Simulation summary

Formula, Space group, Case, Method, Remark, Result, lab value
antifluorite dicopper telluride, -, at 6 GPa, PW91+SOC, -, calculated band gap 0.0 eV, "Cu2Te (phase not stated) at ambient pressure: band gap 1.04 eV (300 K, indirect)"
Al3PAsSb, "Cm, No. 8", -, PBE0, -, calculated smallest valence-to-conduction band gap at the same k-point 2.141 eV, -
Li8SiO6 (octalithium silicate), "P6_3cm, No. 185", -, LDA, -, cell volume per atom 8 Å³ per atom, volume 9.03 Å³/atom (diffraction)
GaBi (gallium bismide), "P4/mmm, No. 123", -, SCAN, doubtful: it relaxed to a cell whose proportions differ from the given one's by over 8%, cell volume per atom 25 Å³ per atom, -
delta-TiCu, P4/mmm, +2.4% uniaxial strain along [100], PET-OMat-S (machine-learned potential), without LO-TO splitting, maximum zone-center phonon frequency (no LO-TO splitting) 217 cm-1, -
Ga5AlN6, R3, +1.6% uniaxial strain along [0001], GFN1-xTB (tight binding), -, cell volume per atom 13 Å³ per atom, -
RuTl3, "P4_2/mnm, No. 136", -, PBEsol, -, formation energy per atom 0.2 eV/atom, -
Pb3Si, "P3m1, No. 156", -, rVV10, -, formation energy per atom 0.5 eV/atom, -
Ba2SrHfTi2O9, "Cmmm, No. 65", -, MACE-MPA-0 (machine-learned potential), -, formation energy per atom -3.3 eV/atom, -
Chevrel-phase Mo6AgS8, -, -0.75% uniaxial strain along [1-100], PET-MAD-S 1.6 (machine-learned potential), -, cell volume per atom 19 Å³ per atom, -
ordered Ta0.5Nb0.5Sb, "Imm2, No. 44", -, SevenNet-l3i5+D3(BJ) (machine-learned potential), doubtful: it relaxed to a cell whose proportions differ from the given one's by over 8%; without LO-TO splitting, maximum zone-center phonon frequency (no LO-TO splitting) 226 cm-1, -
ordered In0.5Ga0.5Sb, "P3m1, No. 156", -, PET-OMAD-S (machine-learned potential), -, cell volume per atom 32 Å³ per atom, -